DFT results

Crystal, Space group, Case, Method, Remark, Volume [Å³/atom], measured
Na2PtI6, Fm-3m, -, PET-OMat-S (machine-learned potential), -, 39.0, -
GaH2F, P4/mmm, -, PBE, doubtful, 11.8, -
C40 HfSn₂, -, (0001) in-plane biaxial strain of +2.4%, r²SCAN+SOC, -, 23.2, -
AlBNP, #187, -, LDA, -, 14.0, -
Co₂PBr, #187, -, MACE-MPA-0 (machine-learned potential), -, 15.2, -
Zn₃WN₄, #6, -, MACE-MPA-0 (machine-learned potential), -, 12.8, -
PtNiGeSi, #6, -, SevenNet-l3i5 (machine-learned potential), -, 14.5, -
W3GeSi5, Cm, -3% biaxial strain in the (010) plane, PET-OMat-S (machine-learned potential), -, 13.3, -
ScLuTa₂O₈, #3, under uniaxial strain of +1.5% in the [001] direction, PBE, -, 12.5, -
Ba₂ZrTiO₆, #123, -, PET-MAD-S 1.6+D3(BJ) (machine-learned potential), -, 13.6, -
4H-ZnS, -, initially P63mc, r2SCAN, -, 19.5, "volume = 19.81 Å³/atom (4-layer polytype, diffraction)"
VPtTe4, P2/m, -0.75% uniaxial strain along [001], PBE+D3(BJ), -, 24.7, -
SnSiO₄, #47, under an applied pressure of 10 GPa, PBE+D3(BJ), -, 9.9, -
LuNi₂B₂C, #139, under uniaxial strain of +0.75% in the [110] direction, PBEsol, -, 10.3, -
BeTe3, P-421m, -, PBEsol, -, 29.1, -
TiNbAlC, P63mc, -, optB88-vdW, -, 14.3, -